1. orthorhombic Cu$_{3}$CSe in #38: PET-MAD-S 1.6 (machine-learned potential) E$_{form}$ 0.51 eV per atom
2. orthorhombic Ba$_{4}$AlFeNb$_{2}$O$_{12}$ in #38, +1.5% uniaxial strain along [010]: PBE (remark: doubtful) calculated band gap E$_{g}$ 0.31 eV
3. NaMoS3 in Pm-3m, at 6 GPa: PBE volume per atom 20.0 Å³/atom
4. orthorhombic Ga$_{6}$AlSb$_{7}$ in #44, -0.5% biaxial strain in the (001) plane: r2SCAN calculated band gap E$_{g}$ 0.60 eV
5. trigonal AlBN$_{2}$ in #156: LDA reciprocal of the direction-averaged inverse hole effective mass 0.885 m0
6. monoclinic Zn$_{2}$Mn$_{3}$O$_{8}$ in #12: PBE+U net magnetic moment μ 0.69 μB/atom
7. antiperovskite Ca3SnO in Pm-3m: PBE volume per atom 22.7 Å³/atom [experiment: volume = 22.59 Å³/atom (diffraction)]
8. Ge5Si3 in R3m, +1.5% uniaxial strain along [0001]: Tersoff (force field) volume per atom 21.8 Å³/atom
9. trigonal Mo$_{3}$SnS$_{5}$Se$_{3}$ in #156, -1% uniaxial strain along [11-20]: LDA calculated band gap E$_{g}$ 0.00 eV
10. tetragonal MnCo in #123, -2% biaxial strain in the (110) plane: MEAM (force field) ΔE vs. the undeformed cell 5.737 meV per atom, average in-plane stress (tensile positive) -4.159 GPa
11. monoclinic Ag$_{9}$CuIn$_{2}$Sn$_{4}$ in #8, +3% uniaxial strain along [100]: MACE-MPA-0 (machine-learned potential) ΔE vs. the undeformed cell 1.390 meV per atom, longitudinal stress in uniaxial tension (+) or compression (−) 0.706 GPa
12. LuNi4Sn in F-43m, +1.5% biaxial strain in the (001) plane: CHGNet 0.3.0 (machine-learned potential) ΔE vs. the undeformed cell 1.827 meV per atom, average in-plane stress (tensile positive) 1.519 GPa
13. trigonal ZrPt$_{2}$Se$_{6}$ in #164, +2.4% biaxial strain in the (0001) plane: LDA DOS near E$_{F}$ (about ±0.2 eV) 0.196 states/eV per atom
14. hexagonal TaNbP$_{2}$ in #187: LDA volume per atom 15.3 Å³/atom
15. orthorhombic Mg$_{7}$ZnSe$_{6}$Te$_{2}$ in #38: PBEsol electron effective mass m* 0.18 m0
16. rhombohedral SiZrO$_{4}$ in #166: PBE calculated band gap E$_{g}$ 1.58 eV [experiment: SiZrO4 (I41/amd): band gap = 7.1 eV (estimate from synchrotron-excited luminescence spectra)]
17. tetragonal Al$_{5}$P$_{4}$Sb in #82: MACE-MPA-0 (machine-learned potential) (remark: without LO-TO splitting) highest Γ-point phonon frequency 405 cm⁻¹
18. NiAs-type PtBi: PET-OMat-S (machine-learned potential) lowest optical phonon frequency at Γ (imaginary shown as negative) 62.79 cm⁻¹
19. trigonal InB$_{2}$AlN$_{4}$ in #156: MACE-MPA-0 (machine-learned potential) volume per atom 9.3 Å³/atom
20. rhombohedral Sc$_{3}$Ga$_{2}$N$_{5}$ in #166, on the lattice of Sc3In2N5: PBE reciprocal of the direction-averaged inverse hole effective mass 0.581 m0
21. tetragonal Sn$_{3}$GeO$_{8}$ in #121, +2.4% biaxial strain in the (001) plane: PBEsol lattice strain Δd/d$_{0}$ of the (001) planes -2.075 %
22. PdAl2Sn2 in P-3m1: LDA volume per atom 20.5 Å³/atom
23. tetragonal LuSi$_{2}$NbO$_{8}$ in #119: HSE06 calculated band gap E$_{g}$ 4.23 eV
24. rhombohedral YMnO$_{3}$ in #146: PBE (remark: not the ground state) ρ 5.435 g cm⁻³, average nearest-neighbor distance ⟨d$_{NN}$⟩ 2.010 Å, lattice constant a 5.447 Å, unit cell dimension c 13.69 Å, ⟨d$_{NN}$⟩ (Mn site, 6-fold coordination) 2.028 Å [experiment: YMnO3 (hexagonal, P63cm): density = 5.14 g/cm³ (single crystal)]